Calculations on trigonal Bi4As2Se3 (P-3m1) (uniaxial strain ε = -2% along [1-100]) with mTASK yield a calculated smallest valence-to-conduction band gap at the same k-point of 1.105 eV.
Calculations on monoclinic SrTe2 (C2/c) with HSE yield a calculated smallest valence-to-conduction band gap at the same k-point of 0.866 eV.
With B3LYP, we obtain for orthorhombic In4AlP5 (Imm2) (in the unit cell of In4AlAs5) a calculated smallest valence-to-conduction band gap at the same k-point of 1.307 eV. Experimentally, Al0.2In0.8P (P63mc) has a band gap of 1.8 eV (nanostructure, 300 K, broad cathodoluminescence peak assigned to the shell).
With DFT-LDA, we obtain for monoclinic Ge4S2SeTe (C2/m) (in the unit cell of Sn4S2SeTe) a calculated smallest valence-to-conduction band gap at the same k-point of 0.297 eV.